| Crystal | Symmetry | System | Method | Remark | Result | observed |
|---|---|---|---|---|---|---|
| Cd5Mg3Te8 | Cm | - | PET-OMAD-S (machine-learned potential) | - | modulus of rigidity (Hill average) 11.47 GPa; isotropic Young's modulus in the Voigt–Reuss–Hill (VRH) scheme 31.28 GPa; ν_H 0.363; polycrystalline longitudinal elastic wave velocity v_l 3.245 km/s; aggregate shear-wave velocity V_S 1.504 km/s; Debye temperature Θ_D from the average sound velocity 155.9 K | - |
| Sc3In2AlN6 | Cm | - | SevenNet-l3i5+D3(BJ) (machine-learned potential) | - | modulus of rigidity (Hill average) 103.7 GPa; isotropic Young's modulus in the Voigt–Reuss–Hill (VRH) scheme 265.3 GPa | - |
| Mg3ZnO4 | P4/mmm | - | PET-OMAD-S (machine-learned potential) | - | modulus of rigidity (Hill average) 113.1 GPa; isotropic Young's modulus in the Voigt–Reuss–Hill (VRH) scheme 278.2 GPa; ΔE (vs. Pm-3m phase) 3.34 meV/atom | - |
| Mg2CaSn2S5 | I4/mmm | - | SevenNet-0 (machine-learned potential) | - | modulus of rigidity (Hill average) 18.03 GPa; isotropic Young's modulus in the Voigt–Reuss–Hill (VRH) scheme 48.88 GPa; single-crystal elastic constant C11 87.72 GPa; single-crystal elastic constant C12 47.31 GPa; single-crystal elastic constant C13 34.81 GPa; single-crystal elastic constant C33 97.47 GPa | - |
| GeSi4C5 | R3m | - | PET-OMat-S (machine-learned potential) | - | modulus of rigidity (Hill average) 173.5 GPa; isotropic Young's modulus in the Voigt–Reuss–Hill (VRH) scheme 403.7 GPa; ν_H 0.164; estimated Vickers hardness (empirical correlation) 26.19 GPa; polycrystalline longitudinal elastic wave velocity v_l 10.71 km/s; aggregate shear-wave velocity V_S 6.790 km/s | - |
| cubic lanthanum aluminum oxide | - | - | r2SCAN | - | modulus of rigidity (Hill average) 140.4 GPa; isotropic Young's modulus in the Voigt–Reuss–Hill (VRH) scheme 345.5 GPa; single-crystal elastic constant C11 352.6 GPa; single-crystal elastic constant C12 143.8 GPa; single-crystal elastic constant C44 171.2 GPa | - |
| B1 lead(II) telluride | - | - | revTPSS | - | modulus of rigidity (Hill average) 25.30 GPa; isotropic Young's modulus in the Voigt–Reuss–Hill (VRH) scheme 63.37 GPa; single-crystal elastic constant C11 120.2 GPa; single-crystal elastic constant C12 3.84 GPa; single-crystal elastic constant C44 13.37 GPa | shear modulus 23.1 GPa, Young's modulus 54.1 GPa (rock salt, ultrasonic sound velocity), C11 107.2 GPa (single crystal, 298 K, adiabatic), C12 7.64 GPa (altaite, 298 K), C44 13.22 GPa (altaite, 298 K) |
| cubic niobium mononitride | - | cell parameters taken from HfN | MACE-MPA-0 (machine-learned potential) | - | modulus of rigidity (Hill average) 54.54 GPa; isotropic Young's modulus in the Voigt–Reuss–Hill (VRH) scheme 151.6 GPa; single-crystal elastic constant C11 437.9 GPa; single-crystal elastic constant C12 123.3 GPa; single-crystal elastic constant C44 21.71 GPa; ν_H 0.389 | unstrained NbN (Fm-3m): shear modulus 165 GPa (Voigt average of elastic constants measured by neutron scattering), Young's modulus 400 GPa (sound velocity), C11 608 GPa (295 K, neutron scattering), C12 134 GPa (295 K, neutron scattering), C44 117 GPa (295 K, neutron scattering), Poisson's ratio 0.26 (sound velocity) |
| cubic lead zirconium oxide | - | - | PBE | - | modulus of rigidity (Hill average) 77.92 GPa; isotropic Young's modulus in the Voigt–Reuss–Hill (VRH) scheme 200.5 GPa; single-crystal elastic constant C12 87.31 GPa; single-crystal elastic constant C44 64.29 GPa; aggregate shear-wave velocity V_S 3.154 km/s | C44 62.6 GPa (cubic perovskite, single crystal, paraelectric phase, close to the antiferroelectric transition temperature, Brillouin light scattering) |
| Ba2LaCu2InO7 | Pmm2 | - | MACE-MPA-0 (machine-learned potential) | - | modulus of rigidity (Hill average) 44.39 GPa; isotropic Young's modulus in the Voigt–Reuss–Hill (VRH) scheme 114.2 GPa; ν_H 0.286; polycrystalline longitudinal elastic wave velocity v_l 4.826 km/s; aggregate shear-wave velocity V_S 2.641 km/s; Debye temperature Θ_D from the average sound velocity 352.4 K | - |
| PbSnTe2 | R-3m | - | PBEsol | - | modulus of rigidity (Hill average) 29.36 GPa; isotropic Young's modulus in the Voigt–Reuss–Hill (VRH) scheme 72.57 GPa; single-crystal elastic constant C11 83.42 GPa; single-crystal elastic constant C12 18.73 GPa; single-crystal elastic constant C13 35.01 GPa | - |
| Ti4NbN5 | I4/mmm | - | MACE-MPA-0 (machine-learned potential) | - | modulus of rigidity (Hill average) 146.3 GPa; isotropic Young's modulus in the Voigt–Reuss–Hill (VRH) scheme 368.9 GPa; single-crystal elastic constant C11 451.9 GPa; single-crystal elastic constant C12 229.5 GPa; single-crystal elastic constant C13 105.1 GPa; single-crystal elastic constant C33 525.7 GPa | - |
| NaInSnO4 | Pmc21 | - | SevenNet-l3i5 (machine-learned potential) | - | modulus of rigidity (Hill average) 48.04 GPa; isotropic Young's modulus in the Voigt–Reuss–Hill (VRH) scheme 120.3 GPa; ν_H 0.252; polycrystalline longitudinal elastic wave velocity v_l 5.001 km/s; aggregate shear-wave velocity V_S 2.881 km/s; Debye temperature Θ_D from the average sound velocity 403.7 K | - |
| In3GaSe3S | P3m1 | - | MACE-MPA-0+D3(BJ) (machine-learned potential) | - | modulus of rigidity (Hill average) 19.22 GPa; isotropic Young's modulus in the Voigt–Reuss–Hill (VRH) scheme 48.65 GPa; single-crystal elastic constant C11 76.54 GPa; single-crystal elastic constant C12 28.18 GPa; single-crystal elastic constant C13 13.79 GPa; single-crystal elastic constant C33 54.96 GPa | - |
| PdNi2 | Immm | - | MACE-MPA-0 (machine-learned potential) | - | modulus of rigidity (Hill average) 72.95 GPa; isotropic Young's modulus in the Voigt–Reuss–Hill (VRH) scheme 193.0 GPa; ν_H 0.323; polycrystalline longitudinal elastic wave velocity v_l 5.314 km/s; aggregate shear-wave velocity V_S 2.717 km/s; Debye temperature Θ_D from the average sound velocity 390.1 K | - |
| hexagonal cadmium(II) telluride | - | starting from the wurtzite structure | PET-OMat-S (machine-learned potential) | - | modulus of rigidity (Hill average) 12.69 GPa; isotropic Young's modulus in the Voigt–Reuss–Hill (VRH) scheme 33.65 GPa; single-crystal elastic constant C11 50.39 GPa; single-crystal elastic constant C12 26.45 GPa; single-crystal elastic constant C13 19.64 GPa; single-crystal elastic constant C33 57.97 GPa | CdTe (F-43m): shear modulus 14.2 GPa; CdTe (cubic, F-43m): Young's modulus 36.52 GPa |
| CuS (cupric sulfide) | P63mc | - | PET-OMAD-S (machine-learned potential) | - | modulus of rigidity (Hill average) 18.12 GPa; isotropic Young's modulus in the Voigt–Reuss–Hill (VRH) scheme 50.96 GPa; single-crystal elastic constant C11 109.7 GPa; single-crystal elastic constant C12 76.02 GPa; single-crystal elastic constant C13 76.11 GPa; single-crystal elastic constant C33 148.0 GPa | - |
| Ca2Sb | I4/mmm | cell parameters taken from La2Sb | PBEsol | - | modulus of rigidity (Hill average) 24.64 GPa; isotropic Young's modulus in the Voigt–Reuss–Hill (VRH) scheme 57.53 GPa; single-crystal elastic constant C11 67.53 GPa; single-crystal elastic constant C12 22.69 GPa; single-crystal elastic constant C13 10.30 GPa; single-crystal elastic constant C33 45.93 GPa | - |
| In2PAs | P3m1 | - | PBE | doubtful | modulus of rigidity (Hill average) 25.66 GPa; isotropic Young's modulus in the Voigt–Reuss–Hill (VRH) scheme 66.34 GPa; single-crystal elastic constant C11 89.11 GPa; single-crystal elastic constant C12 41.52 GPa; single-crystal elastic constant C13 27.62 GPa; single-crystal elastic constant C33 108.0 GPa | - |
| HfZrW2Re2 | Imm2 | - | SevenNet-0 (machine-learned potential) | - | modulus of rigidity (Hill average) 31.15 GPa; isotropic Young's modulus in the Voigt–Reuss–Hill (VRH) scheme 89.27 GPa | - |
| SrTiO3 (strontium titanium oxide) | Pm-3m | cell parameters taken from SrMnO3 | SevenNet-l3i5 (machine-learned potential) | - | modulus of rigidity (Hill average) 110.3 GPa; isotropic Young's modulus in the Voigt–Reuss–Hill (VRH) scheme 282.5 GPa; single-crystal elastic constant C11 369.2 GPa; single-crystal elastic constant C12 136.7 GPa; single-crystal elastic constant C44 106.5 GPa; ν_H 0.280 | unstrained SrTiO3 (Pm-3m): Young's modulus 285 GPa, Poisson's ratio 0.23; unstrained SrTiO3 (cubic perovskite, Pm-3m): C12 103 GPa (298 K), C44 124 GPa (298 K); unstrained SrTiO3 (cubic, Pm-3m): C11 318.1 GPa (single crystal); unstrained SrTiO3 (perovskite, Pm-3m): shear modulus 116.78 GPa (298 K, Hill average of single-crystal elastic constants, ultrasonic pulse) |
| ZnHgSeTe | P3m1 | - | PBE | doubtful | modulus of rigidity (Hill average) 16.29 GPa; isotropic Young's modulus in the Voigt–Reuss–Hill (VRH) scheme 43.33 GPa; single-crystal elastic constant C11 63.89 GPa; single-crystal elastic constant C12 34.24 GPa; single-crystal elastic constant C13 26.07 GPa; single-crystal elastic constant C33 82.01 GPa | - |
| TaNbS5 | Pmn21 | - | MACE-MPA-0+D3(BJ) (machine-learned potential) | doubtful: it relaxed to a cell whose proportions differ from the given one's by over 8% | modulus of rigidity (Hill average) 7.64 GPa; isotropic Young's modulus in the Voigt–Reuss–Hill (VRH) scheme 20.70 GPa | - |
| wurtzite indium(III) phosphide | - | - | BLYP | - | modulus of rigidity (Hill average) 29.42 GPa; isotropic Young's modulus in the Voigt–Reuss–Hill (VRH) scheme 73.34 GPa; single-crystal elastic constant C11 91.66 GPa; single-crystal elastic constant C12 31.96 GPa; single-crystal elastic constant C13 20.65 GPa; single-crystal elastic constant C33 103.7 GPa | InP (F-43m): shear modulus 33 GPa, Young's modulus 89 GPa |
| low quartz (silicon dioxide) | - | - | rigid-ion Morse (force field) | - | modulus of rigidity (Hill average) 40.73 GPa; isotropic Young's modulus in the Voigt–Reuss–Hill (VRH) scheme 90.06 GPa; single-crystal elastic constant C11 86.61 GPa; single-crystal elastic constant C12 8.85 GPa; single-crystal elastic constant C13 11.79 GPa; single-crystal elastic constant C33 106.3 GPa | shear modulus 44.1 GPa (single crystal, Hill average of measured single-crystal constants), Young's modulus 95.6 GPa (single crystal, Hill average of measured single-crystal constants), C11 86.8 GPa (α-quartz, single crystal, 293 K, ultrasonic), C12 7 GPa (experiment quoted from Kushibiki et al.), C13 11.7 GPa (quartz, single crystal), C33 107.2 GPa (alpha quartz, single crystal) |
| Cu2InGaO4 | P-3m1 | - | PBE | - | modulus of rigidity (Hill average) 41.68 GPa; isotropic Young's modulus in the Voigt–Reuss–Hill (VRH) scheme 113.0 GPa; single-crystal elastic constant C11 171.4 GPa; single-crystal elastic constant C12 78.14 GPa; single-crystal elastic constant C13 94.62 GPa | - |
| CrSi2 (chromium disilicide) | I4/mmm | - | MACE-MPA-0 (machine-learned potential) | - | modulus of rigidity (Hill average) 144.7 GPa; isotropic Young's modulus in the Voigt–Reuss–Hill (VRH) scheme 352.3 GPa; ΔE (vs. P6222 phase) -5.35 meV/atom; ν_H 0.218; polycrystalline longitudinal elastic wave velocity v_l 8.907 km/s; aggregate shear-wave velocity V_S 5.350 km/s | CrSi2 (P6222): shear modulus 153.3 GPa (single crystal), Young's modulus 347 GPa, Poisson's ratio 0.18 |
| GaAlAs2 | P3m1 | - | PBEsol | - | modulus of rigidity (Hill average) 40.07 GPa; isotropic Young's modulus in the Voigt–Reuss–Hill (VRH) scheme 101.1 GPa; single-crystal elastic constant C11 130.0 GPa; single-crystal elastic constant C12 47.46 GPa; single-crystal elastic constant C13 32.86 GPa | - |
| Sc3BPb | Pm-3m | - | r2SCAN+rVV10 | - | modulus of rigidity (Hill average) 72.98 GPa; isotropic Young's modulus in the Voigt–Reuss–Hill (VRH) scheme 170.3 GPa; single-crystal elastic constant C11 200.5 GPa; single-crystal elastic constant C12 27.49 GPa; single-crystal elastic constant C44 65.14 GPa; ν_H 0.167 | - |
| SiC | P3m1 | - | Tersoff (force field) | - | modulus of rigidity (Hill average) 182.1 GPa; isotropic Young's modulus in the Voigt–Reuss–Hill (VRH) scheme 429.9 GPa; ΔE (vs. P63mc phase) 0.00 meV/atom; ν_H 0.181; estimated Vickers hardness (empirical correlation) 27.49 GPa; polycrystalline longitudinal elastic wave velocity v_l 12.05 km/s | SiC (alpha, P63mc): shear modulus 178 GPa (ceramic, 298 K, sintered, >98 wt% SiC, bulk density 3.14-3.18 g/cm3); SiC (phase not stated): Young's modulus 410 GPa (dense ceramic), Poisson's ratio 0.17 (ceramic grade SiC-1), Vickers hardness 2600 kgf/mm², or 25.5 GPa, longitudinal speed of sound 13.06 km/s (approximate) |
| Ti2V2Si3Sn | Pm | - | PET-OMat-S (machine-learned potential) | - | modulus of rigidity (Hill average) 62.41 GPa; isotropic Young's modulus in the Voigt–Reuss–Hill (VRH) scheme 162.3 GPa; ν_H 0.301; polycrystalline longitudinal elastic wave velocity v_l 6.388 km/s; aggregate shear-wave velocity V_S 3.410 km/s; Debye temperature Θ_D from the average sound velocity 454.9 K | - |
| Ag2Bi | R-3m | - | PET-OMAD-S (machine-learned potential) | - | modulus of rigidity (Hill average) 19.42 GPa; isotropic Young's modulus in the Voigt–Reuss–Hill (VRH) scheme 53.70 GPa; single-crystal elastic constant C11 93.97 GPa; single-crystal elastic constant C12 60.61 GPa; single-crystal elastic constant C13 67.41 GPa; single-crystal elastic constant C33 114.3 GPa | - |